First-principles data

- A15 Ti3Ir: rev-vdW-DF2 a 4.981 Å [experimental value: a = 5.008 Å (polycrystal, 295 K, powder XRD)]
- orthorhombic vanadium(III) oxide chloride (Pmmn): MS2 formation energy from the elements -2.17 eV per atom [experimental value: formation enthalpy = -607 kJ/mol, or -2.097 eV/atom (298.15 K)]
- smithsonite (zinc(II) carbonate) (R-3c): rev-vdW-DF2 isotropic shear modulus 53.8 GPa, effective isotropic Young modulus Y 141 GPa, ν_iso 0.311, elastic constant C11 248 GPa, elastic constant C12 110 GPa, elastic constant C13 75.5 GPa
- half-Heusler TiCoSn: r²SCAN+D3 net magnetization 0.18 μB/atom [experimental value: saturation moment per atom = 0.119 μB (C1_b half-Heusler)]